Simulation summary

DFT-r2SCAN predicts that Rb$_{4}$Fe$_{2}$S$_{5}$ in No. 2 has an asymptotic Curie temperature of -1290 K.
DFT-r2SCAN predicts that Sr$_{5}$Si$_{2}$N$_{6}$ in No. 12 has a bulk modulus K of 86 GPa.
DFT-r2SCAN predicts that BaIrPtGa$_{2}$ in No. 129 has a NN Ir–Ga separation of 2.51 angstrom, a NN Pt–Ga separation of 2.57 angstrom and a NN Ba–Ir separation of 3.36 angstrom.
DFT-r2SCAN predicts that Mg6AgZn2 in P-3m1 has a reflectance at 450 nm of 85 %, a reflectance at 550 nm of 87 %, a reflectance at 633 nm of 84 % and a reflectance at 650 nm of 84 %.
DFT-r2SCAN predicts that SrFe3Si2 in P63/mmc has a Fe 3d electron count per atom (filled states) of 6.9, a centroid of the occupied Fe 3d PDOS (E$_{F}$ = 0) of -2.47 eV, a Si 3p electron count per atom (filled states) of 3.4 and a centroid of the occupied Si 3p PDOS (E$_{F}$ = 0) of -3.21 eV.
DFT-r2SCAN gives NiSi in C2/m an atomic volume of 12.0 Å³ per atom. When NiSi (Pnma) is measured, the volume is 12.15 Å³/atom (diffraction).
DFT-r2SCAN predicts that the 119Sn Mössbauer effect in La$_{21}$Cr$_{8}$Sn$_{7}$C$_{12}$ in No. 160 has an average Mössbauer isomer shift (IS) referenced to CaSnO$_{3}$ or SnO$_{2}$ of 1.86 mm/s.
DFT-HSE06 predicts that La$_{4}$Sb$_{2}$N$_{2}$Se in No. 12 has a calculated E$_{g}$^SOC of 0.00 eV.